First-principles data

Q: What does rigid-ion Morse (force field) give for rutile-type SiO₂?
A: The incompressibility is 297 GPa.
As measured, SiO2 (P42/mnm) has a bulk modulus of 316 GPa (stishovite).

Q: What does PBE give for TaK₂SbO₆ [P4/mmm]?
A: The incompressibility is 164 GPa.

Task: estimate the PBEsol result for L12 Cu₃Au.
Answer: incompressibility 171 GPa
Experimentally, Cu3Au (Pm-3m) has a bulk modulus of 152 GPa.

Task: estimate the r2SCAN result for Rh [Fm3̄m].
Answer: incompressibility 282 GPa
Experiment gives it a bulk modulus of 270.4 GPa (298 K, isothermal).

Q: What does r2SCAN give for SnSiO₄ [C222₁]?
A: The incompressibility is 12 GPa.

Task: estimate the PET-OMat-S (machine-learned potential) result for Ta₂Nb₃V₂C₇ [R3m].
Answer: incompressibility 289 GPa

Q: What does SevenNet-0 (machine-learned potential) give for GaAl₃Sc₂N₆ [P4mm]?
A: The incompressibility is 229 GPa.

Q: What does PBE give for α-HGaO₂?
A: The incompressibility is 123 GPa.

Task: estimate the PET-OMat-S (machine-learned potential) result for Ni₂CoFe [Cmmm].
Answer: incompressibility 178 GPa

Task: estimate the EAM (force field) result for Ni₃CoFe₃ [Cm].
Answer: incompressibility 146 GPa

Task: estimate the PET-OMat-S (machine-learned potential) result for MoZrHf₂O₈ [Amm2].
Answer: incompressibility 175 GPa

Q: What does PBE+D3(BJ) give for GeSe₂ [P3̄m1]?
A: The incompressibility is 36 GPa.